compound & space group & system & functional & remark & result & measured \\
\hline
CaYAgGe & C2/m, monoclinic & (100) surface, film 5.5 angstroms in thickness & PBE & doubtful: the k-mesh, or the interpolation on it, may be too coarse & work function 2.87 eV & - \\
α-cristobalite SiO2 & P41212 & (001) surface, 8.8 Å film & PBEsol & - & mean distance to the nearest neighbour 1.591 Å; distance between the film's outermost nuclei 7.857 Å; shortest distance between two atoms 1.520 Å & - \\
ordered GaTe$_{0.75}$Se$_{0.25}$ & P-3m1, trigonal & bismuth substituting for tellurium (site 3 of 3), substituted fraction x = 1/18 & LDA & doubtful: it includes the strain energy of another functional's geometry & substitution energy 1.24 eV & - \\
ordered Hg$_{0.5}$Zn$_{0.5}$S & R3m, rhombohedral & - & PBEsol & - & volume 22.2 Å³/atom & - \\
aluminium oxide & R-3, rhombohedral & neutral oxygen vacancy, 40-site supercell, μ_Al at the Al-rich limit & PET-OMat-S (machine-learned potential) & - & defect formation energy 1.77 eV & - \\
WMo3 & P4/mmm & (110) surface, 8.9 Å film & PBEsol & - & density of states within about 0.2 eV of the Fermi level 0.815 states/eV per atom & - \\
NiBNBi & P4/nmm, tetragonal & 2D form, 2-layer stack & PBE+D3(BJ) & - & density of states within about 0.2 eV of the Fermi level 0.234 states/eV per atom & - \\
MoReS4 & Pm & sheet, 2 layers & LDA & - & density of states within about 0.2 eV of the Fermi level 0.475 states/eV per atom & - \\
RuIrCo & P3m1 & - & LDA & - & volume 12.5 Å³/atom & - \\
ordered Ga$_{0.5}$Al$_{0.5}$N & P3m1, trigonal & (11-20) surface, film 4.7 angstroms in thickness & RPBE & doubtful: it includes the strain energy of another functional's geometry & surface energy 1.90 J/m2 & - \\
BaAg$_{2}$TiS$_{4}$ & I222, orthorhombic & neutral barium vacancy, 32-atom cell, chemical potentials of the pure elements & PET-OMat-S (machine-learned potential) & - & defect formation energy 5.78 eV & - \\
InGa$_{2}$Al$_{3}$N$_{6}$ & Cm, monoclinic & - & r2SCAN & - & theoretical widest gap near the Fermi level 2.616 eV; theoretical gap between filled and empty levels 2.616 eV & - \\
GaSe & P63/mmc & (11-20) surface, 3.8 Å film & PBE & - & work function 4.46 eV & GaSe (P-6m2): work function = 5.2 eV (ultraviolet photoemission in ultrahigh vacuum) \\
BeCo$_{2}$Si & Fm-3m, cubic & (110) surface, film 7.5 angstroms in thickness & AM05 & - & work function 5.08 eV & - \\
antimony tritelluride & R-3m, rhombohedral & 2D form, 1 monolayer & r2SCAN+D4 & - & electron affinity 4.05 eV & - \\
BaCdPF & P4/nmm, tetragonal & (100) surface, film 6.4 angstroms in thickness & HSE06@PBE & - & theoretical smallest direct gap 1.529 eV & - \\